First-principles data

CdY2SiO6 (space group R-3)
functional: DFT-PBEsol
softest optical mode frequency at q = 0 (negative if unstable): 123.8 cm⁻¹
average high-frequency dielectric constant: 4.461
orientationally averaged refractive index in the long-wavelength limit: 2.112
double refraction (ne − no): -0.112

InAl3Sb4 (space group Cm)
functional: GAM
mean atomic volume: 33 Å^3/atom

Cd3MgO4 (space group Pmmm), lattice fixed to that of Ca3MgO4
functional: hybrid DFT (HSE06)
theoretical band gap: 1.2 eV

TaRu2Sb (space group P4/mmm)
functional: hybrid DFT (HSE06)
remark: doubtful: it includes the strain energy of another functional's geometry
heat of formation: -0.2 eV per atom

Mo4Cu3Pt (space group Cmm2), on the lattice of Mo4Ir3Pt
functional: DFT (r2SCAN)
average nearest-neighbor distance ⟨dNN⟩: 2.662 Å
⟨dNN⟩ (Cu site, 12-fold coordination): 2.752 Å

GeSiC2 (space group R3m), [0001] axis strained uniaxially by -1%
functional: B3LYP
theoretical minimum vertical band gap: 3.667 eV

NaFeO6Cl (space group P312)
functional: DFT-PBEsol
compression modulus: 73 GPa

In3Al2P2Sb3 (space group R3m), lattice fixed to that of In3Ga2P2Sb3
functional: DFT (r2SCAN)
softest optical mode frequency at q = 0 (negative if unstable): 29.27 cm⁻¹

HfTi2Te6 (space group P-31m), ε_biax = -3% in the (0001) plane, all other strains zero
functional: r²SCAN+D3(BJ)
remark: without LO-TO splitting
highest-frequency Γ mode without LO–TO splitting: 267 cm⁻¹

RbLiZrF6 (space group P312)
functional: GW (G₀W₀@PBEsol)
theoretical minimum vertical band gap: 10.96 eV

LiFe2Si (space group Fm-3m)
functional: DFT (r2SCAN)
remark: doubtful; without LO-TO splitting
highest-frequency Γ mode without LO–TO splitting: 465 cm⁻¹

BaCaF4 (space group I41/amd)
functional: hybrid DFT (HSE06)
theoretical minimum vertical band gap: 8.930 eV

Pd2Si (space group P4/nmm)
functional: DFT-PBEsol
DOS near EF (about ±0.4 eV): 0.177 states/eV per atom

MnRh2Ga (space group Fm-3m), +1.5% uniaxial strain along [001], other dimensions held
functional: r²SCAN+rVV10
magnetic moment: 1.1 Bohr magnetons per atom

SrCdO2 (space group P4/mmm)
functional: SCAN
mean atomic volume: 16 Å^3/atom

ZnSiO3 (space group Amm2)
functional: DFT-PBEsol
remark: without LO-TO splitting
highest-frequency Γ mode without LO–TO splitting: 980 cm⁻¹

Pb3Sn2SeTe4 (space group I4mm), under 1.5 GPa
functional: vdW-DF-cx
theoretical band gap: 0.2 eV

Cs2TaOBrF4 (space group I4mm)
functional: DFT (r2SCAN)
average high-frequency dielectric constant: 2.292
orientationally averaged refractive index in the long-wavelength limit: 1.514
double refraction (ne − no): 0.024

SnHfSiGeO7 (space group P1), [001] axis strained uniaxially by -2.4%
functional: DFT-PBEsol
strain energy: 2.199 meV atom⁻¹
applied uniaxial stress (σ > 0 for tension): -2.207 GPa

Pt4Zn3Al (space group I4/mmm)
functional: SevenNet-l3i5 (machine-learned potential)
compression modulus: 182 GPa

Cu2ZnSiS3Te (space group Cm)
functional: HISS
theoretical band gap: 2.4 eV

Ca2Zn3Al (space group Cm)
functional: PET-OMAD-S (machine-learned potential)
softest optical mode frequency at q = 0 (negative if unstable): 84.71 cm⁻¹

Pt3TeSSe4 (space group P3m1), +2% (0001) biaxial strain
functional: r²SCAN+D3(BJ)
theoretical band gap: 0.0 eV

Sc3GeTe2 (space group P-3m1), lattice fixed to that of Y3GeTe2
functional: r²SCAN+SOC
DOS near EF (about ±0.2 eV): 0.596 states/eV per atom

Ca2In2S5 (space group P-3m1)
functional: r²SCAN+D3(BJ)-ATM
effective mass of electrons: 0.23 m0

PbPtS3Te (space group P3m1)
functional: hybrid DFT (HSE06)
remark: doubtful: it includes the strain energy of another functional's geometry
heat of formation: -0.1 eV per atom

Hg4Se2STe (space group Pm)
functional: hybrid DFT (HSE06)
heat of formation: -0.3 eV per atom

SrNi2As2 (space group I4/mmm), ε_biax = +3% in the (100) plane, all other strains zero
functional: optB88-vdW
remark: without LO-TO splitting
highest-frequency Γ mode without LO–TO splitting: 222 cm⁻¹

InGa5P6 (space group P3m1)
functional: GFN1-xTB (tight binding)
remark: without LO-TO splitting
highest-frequency Γ mode without LO–TO splitting: 368 cm⁻¹

Li3Tl (space group Fm-3m), +0.5% biaxial strain in the (111) plane
functional: DFT (r2SCAN)
softest optical mode frequency at q = 0 (negative if unstable): 178.9 cm⁻¹

AuPbAs (space group R3m)
functional: RPA@r²SCAN
heat of formation: 0.3 eV per atom

FeSi (space group R-3m)
functional: DFT-PBEsol
theoretical band gap: 0.0 eV
experimental value: FeSi (P213): band gap = 0.06 eV (electrical transport)